Calculated properties

* trigonal TiNb2Ru2N5 (#156): PET-OMAD-S (machine-learned potential) (remark: without LO-TO splitting) top optical phonon 621 cm⁻¹
* Rb2SBr4 (I4/mmm): GGA-PBEsol (remark: without LO-TO splitting) top optical phonon 237 cm⁻¹
* orthorhombic Ti3Mn (#71): r²SCAN volume 15.1 Å³ per atom
* ZrSiC2 (P3m1), +2.4% biaxial strain in the (0001) plane: GW (G0W0@r2SCAN) theoretical band gap 1.47 eV
* monoclinic Li5CuO4 (#12), -1.5% isotropic strain within the (100) plane: sX-LDA theoretical band gap 2.85 eV
* rhombohedral W2TaVC4 (#166): GGA-PBEsol energy of formation -0.22 eV per atom
* rhombohedral Zn2Si (#166): MACE-MPA-0 (machine-learned potential) volume 16.8 Å³ per atom
* CoBiS (Pmn21): PET-OMat-S (machine-learned potential) bulk modulus 103 GPa
* tetragonal Ti4RuPd (#123): HISS lowest optical phonon at the zone centre (negative if imaginary) 109.0 cm⁻¹
* tetragonal Hf4RhZn (#123): r²SCAN lattice constant a 3.251 Å, lattice constant c 10.82 Å, density 12.82 g/cm³, mean distance to the nearest neighbour 2.856 Å, shortest distance from Hf to its first shell of neighbours 2.823 Å, longest distance from Hf to its first shell of neighbours 3.659 Å
* 1T-MnSe2 (#164): rVV10 volume 21.1 Å³ per atom [experiment: MnSe2 (Pa-3): volume 22.02 Å³/atom (diffraction)]
* monoclinic Pb5Se4Te (#12), uniaxial strain ∥ [001]: +0.75%: r2SCAN+rVV10 theoretical smallest direct gap 0.731 eV